Simulation summary

GW (G0W0 from HSE06) run on Ge2PN3 in P21 finished: calculated lowest direct bandgap = 2.680 eV, median optical transition energy E_med = 6.108 eV
GW (G0W0 from HSE06) run on orthorhombic inverse perovskite Ca3SiO in Pnma finished: calculated lowest direct bandgap = 0.977 eV; vs experimental value: band gap = 0.87 eV (powder, diffuse reflectance)